First-principles data

RuNiCu3Al5 (P4mm) by BEEF-vdW => ΔE_f -0.4 eV atom⁻¹
Ag2MnGeS4 (I-4), spins 120° spiral by GGA-PBEsol => computed bandgap 0.7 eV
MgVF6 (C2/m), C2/m order with 56% unlike pairs by GGA-PBEsol => largest local magnetic moment (spin contribution) 0.902 μ_B, relative energy taking the C2/m atomic ordering with 100% unlike-species pairs as zero 73.53 meV per atom
rhombohedral Sr₄N₂HBr (No. 166) by TASK => electron effective mass m* 0.90 m_0
tetragonal SeO₂ (selenium dioxide) (No. 135) by M11-L => threshold energy for strong absorption (10 per micrometer) 4.636 eV, reflectance at 589 nm 12.29 %, n(589 nm) 2.079, k (589 nm) 0.000, n(193 nm) 1.959, k (193 nm) 1.220 [lab value: refractive index = 1.76 (at 589 nm)]
trigonal RhTeBr (No. 156) by rev-vdW-DF2 => directionally averaged hole effective mass (harmonic mean) 1.020 m_0, VRH shear modulus G 16.10 GPa, aggregate Young's modulus Y (VRH) 41.52 GPa, single-crystal elastic constant C11 94.14 GPa, single-crystal elastic constant C12 33.80 GPa
triclinic C₈H₈OS₂ (No. 2), +0.5% isotropic strain within the (001) plane by rVV10 (remark: doubtful) => directionally averaged hole effective mass (harmonic mean) 4.470 m_0
CdB2O3F2 (P31m) by rev-vdW-DF2 => electron effective mass m* 0.54 m_0
Pd3Te8 (R-3), at 2 GPa by GGA-PBEsol => N(E) within ~0.4 eV of E_F 0.487 states/eV per atom
monoclinic HgCdMg₂SeTe₃ (No. 6) by HSE => volume per atom 33 Å3/atom
monoclinic BiNa₆K₆As₃ (No. 8), keeping the K₆Na₆BiSb₃ lattice by HSE => computed bandgap 0.3 eV
hexagonal In₃Cu₂Ti₃ (No. 189), +1.6% isotropic strain within the (0001) plane by rVV10 => N(E) within ~0.2 eV of E_F 0.879 states/eV per atom, largest local magnetic moment (spin contribution) 0.000 μ_B, E_strained − E_unstrained 4.203 meV per atom, average in-plane stress (tensile positive) 2.354 GPa
monoclinic Ti₂Si₂O₇ (No. 12) by MACE-MPA-0 (machine-learned potential) => bulk modulus B_0 159 GPa
ilmenite-type ZnSnO3 (R-3), at 10 GPa by SCAN0 => computed min. direct gap 4.838 eV [lab value: ZnSnO3 (R-3) at ambient pressure: optical gap = 3.7 eV (at an unstated temperature, by optical absorption)]
monoclinic Na₆H₄ClF (No. 12) by PET-MAD-S 1.6 (machine-learned potential) => volume per atom 15 Å3/atom
Hg2Be3Se3Te2 (Cm) by r²SCAN => electron effective mass m* 0.15 m_0
trigonal ordered CdS₀.₅Se₀.₅ (No. 156) by GGA-PBEsol => computed min. direct gap 0.622 eV
Ti5In4Ge (P4/mmm) by WC => N(E) within ~0.2 eV of E_F 0.791 states/eV per atom
ZrCoNi6 (P4/mmm) by PBEsol+SOC => total magnetic moment per atom 0.4 μ_B/atom
trigonal Sn₂PdNi₂ (No. 156), +1.5% isotropic strain within the (0001) plane by HSE => N(E) within ~0.2 eV of E_F 0.326 states/eV per atom
monoclinic ZrFe₃Cs₂F₁₂ (No. 12) by r²SCAN => computed E_g sampled on the k-grid (possibly larger than the full-zone gap, set to 0 when less than 0.1 eV) 0.00 eV
monoclinic SnPb₂SrTe₃S (No. 6), uniaxially strained by +2% along [100] by DFT-LDA => computed bandgap 0.8 eV
rhombohedral HfIn₂MgO₆ (No. 148) by vdW-DF3-opt2 => volume per atom 12 Å3/atom
AlB2-type chromium diboride, [0001] axis strained by +1%, remaining dimensions unchanged by SevenNet-l3i5 (machine-learned potential) => E_strained − E_unstrained 0.941 meV per atom, axial stress under uniaxial loading (tensile positive) 3.919 GPa